Computed values

crystal	space group	system	expt.	theory	remark	result
Al3W3Mo2	Cmm2	-	-	HSEsol	-	mean density of states in a window of roughly ±0.2 eV centred on E_F 0.338 states/eV per atom
ordered K0.5Rb0.5LaO2	P-6m2	-	-	evGW@r2SCAN	-	calculated minimum direct energy gap 6.228 eV
SnCd2HgS4	I-42m	-	-	r²SCAN	-	median energy of optical excitations 4.806 eV
C8H10N2O6	P1	under 4.5 GPa pressure	C8H10N2O6 (P1) at ambient pressure: volume 9.63 Å³/atom (293 K, diffraction)	r2SCAN+D3(BJ)	-	volume per atom 7 Å³ per atom
FeInO4	I41md	-	-	HSE06	doubtful: this method may have relaxed the cell to another structure than the given one	calculated minimum direct energy gap 2.122 eV; maximum local spin moment 3.118 Bohr magnetons
CeNF	R-3m	shear strain of +3.6% between the [1-100] and [0001] directions	-	r²SCAN	doubtful	harmonic mean of the directional hole effective masses 1.423 m0
CrFePt6	P4/mmm	-	-	rMS-RPBEl	-	volume per atom 14 Å³ per atom
NaFeH3	P6_3/mmc	all spins aligned parallel	-	r2SCAN+SOC	-	net magnetic moment μ 0.4 μB/atom
TiCu5	F-43m	-	-	r2SCAN+D3(BJ)	-	mean density of states in a window of roughly ±0.2 eV centred on E_F 0.665 states/eV per atom
MnC4N6	P4_2/mnm	-	MnC4N6 (Pnnm): ordered moment 4.61 μB (for Mn, neutron powder diffraction)	PBEsol+SOC	not the ground state	maximum local spin moment 4.371 Bohr magnetons; largest magnitude of the atomic orbital moment μ_L 0.001 Bohr magnetons
MgPd2Zn	Fm-3m	-	-	LDA	-	volume per atom 14 Å³ per atom
AgAlGeS4	I-4	-1% uniaxial strain along [001]	-	PET-OMAD-S+D3(BJ) (machine-learned potential)	-	volume per atom 21 Å³ per atom
Cu3SbS4	Amm2	Imm2 ordered phase	-	SevenNet-l3i5 (machine-learned potential)	doubtful: a label or description may not fit the structure that was computed	total energy with respect to the P-43m-ordered phase 55.26 meV/atom
SbS	P63/mmc	-	-	HSE06	-	mean density of states in a window of roughly ±0.2 eV centred on E_F 0.410 states/eV per atom; mean Fermi velocity ⟨v_F⟩ 9.673 10⁵ m/s
MnFeCo4Ga2	P4/mmm	-	-	PBEsol	-	arithmetic mean of the Voigt and Reuss shear moduli 95.18 GPa; E_VRH 249.4 GPa; C11 390.1 GPa; C12 78.54 GPa; C13 187.7 GPa; C33 280.3 GPa
NbIr	P4/mmm	ε_[001] = -2%, uniaxial	-	r²SCAN	-	mean density of states in a window of roughly ±0.2 eV centred on E_F 0.766 states/eV per atom; mean Fermi velocity ⟨v_F⟩ 6.370 10⁵ m/s; applied uniaxial stress (σ > 0 for tension) -6.956 GPa
CSe2	Cmce	at 3 GPa	-	GAM	doubtful: it includes the strain energy of another functional's geometry	enthalpy difference with respect to the P42/mnm structure -26.55 meV/atom
CoNi3	P4/nmm	-	CoNi3 (Fm-3m): ordered moment 1.9 μB (for Co, neutron diffraction)	MS0	-	mean density of states in a window of roughly ±0.2 eV centred on E_F 0.943 states/eV per atom; spin polarization P close to the Fermi level -67.13 %; maximum local spin moment 1.817 Bohr magnetons
CoIr3	Pm-3m	biaxial ε_∥ = -2.4%, (001) plane	-	PBEsol+DMFT	-	largest local d moment surviving at long times in the paramagnet 0.407 Bohr magnetons; maximum short-time (τ = 0) d-shell moment 1.550 Bohr magnetons; mass enhancement m*/m 1.224
CoNi2Si4	R-3m	-	-	r²SCAN	-	volume per atom 13 Å³ per atom
FePtAl	P6_3/mmc	-	-	r²SCAN	-	ρ 10.95 g cm⁻³; avg. NN distance r_NN 2.532 Å; unit-cell edge length a 4.303 Å; lattice constant c 5.258 Å; average distance from the Fe site to its 14 nearest neighbors 2.785 Å
LiCu3ZrTe4	P-43m	shear strain of +3.6% between the [001] and [110] directions	-	HSE03	-	calculated VBM–CBM gap 2.0 eV
Zn2NF	I4_1/amd	-	-	LDA	doubtful: it includes the strain energy of another functional's geometry	formation energy per atom -1.0 eV atom⁻¹
Pb2NiO3F	P4/nmm	-	-	PBEsol	doubtful	formation energy per atom -1.2 eV atom⁻¹